crystal & space group & theory & remark & volume per atom [Å³/atom] & experimental value \\
\hline
orthorhombic SrCaZnAs2 & Cmc2_1 & PBEsol & - & 24.3 & - \\
hexagonal LaZnSi & P-6m2 & PBEsol & - & 21.8 & - \\
tetragonal Sc4Ge2O & I4/mmm & MACE-MPA-0 (machine-learned potential) & - & 18.1 & - \\
orthorhombic Pt2PdB & Cmcm & PET-MAD-S 1.6 (machine-learned potential) & - & 13.4 & - \\
rhombohedral AgAl6 & R-3m & PBEsol & - & 16.2 & - \\
monoclinic Ni3AgSn3 & Cm & PET-OMat-S (machine-learned potential) & - & 17.6 & - \\
tetragonal LiBiF4 & I4_1/a & r²SCAN+D4 & - & 12.9 & volume = 13.25 Å³/atom (diffraction) \\
monoclinic KNaCdSnS4 & C2 & PET-OMAD-S (machine-learned potential) & - & 26.4 & - \\
monoclinic LaIrO4 & P2_1/c & MACE-MPA-0 (machine-learned potential) & - & 13.6 & - \\
Zn4SiGe3O12 & R3 & MACE-MPA-0 (machine-learned potential) & - & 9.6 & - \\
triclinic ZnCo3Te4O12 & P-1 & PBEsol & not the ground state & 11.6 & - \\
CaAg4P2 & P42/mnm & r2SCAN & - & 18.7 & - \\
orthorhombic La5FeAg2 & Pbam & PET-OMat-S (machine-learned potential) & - & 30.2 & - \\
monoclinic AgAl & P2_1/m & r2SCAN & - & 16.8 & AgAl (R-3m): volume = 17.18 Å³/atom (diffraction) \\
orthorhombic Ti5Ni4Pd2Al & Imm2 & EAM (force field) & - & 15.0 & - \\
Ru2CoCuAl4 & P4mm & PET-OMat-S (machine-learned potential) & - & 13.1 & - \\
Ti3Nb2Al2 & R-3m & r2SCAN & - & 17.0 & - \\
tetragonal KLi2SbSe4 & I-42m & r2SCAN & - & 27.5 & - \\
CsAlTe2 & C2/c & PBEsol & - & 39.5 & - \\
orthorhombic Co3IrGa4 & Pmmm & r2SCAN & - & 12.3 & - \\
HfNi2Te3 & C2/m & MACE-MPA-0 (machine-learned potential) & - & 23.3 & - \\
orthorhombic Mn4PdNi5 & Pmmm & HSE12 & doubtful: it relaxed to a cell whose proportions differ from the given one's by over 8% & 13.2 & - \\
monoclinic BaSnNb2O8 & C2/m & PBEsol & - & 17.2 & - \\
monoclinic K2LiBP2 & C2/m & LDA & - & 22.8 & - \\
tetragonal AuCuIn & I4/mmm & PET-MAD-S 1.6 (machine-learned potential) & - & 17.8 & - \\
Rb4AuBr2Cl & P2/m & PBEsol & - & 39.0 & - \\
orthorhombic Cd2HgTe3 & Pmn2_1 & PBEsol & - & 34.3 & - \\
tetragonal ScAg8 & I4/mmm & PBEsol & - & 17.1 & - \\
monoclinic MoPt2S5Te & Cm & r²SCAN+rVV10 & - & 21.0 & - \\
Ge2C3 & Cm & GFN1-xTB (tight binding) & - & 11.0 & - \\
MoNiCu & P-6m2 & r2SCAN & - & 12.3 & - \\
rhombohedral ordered YGa1.5Al1.5 & R-3m & r2SCAN & - & 19.3 & - \\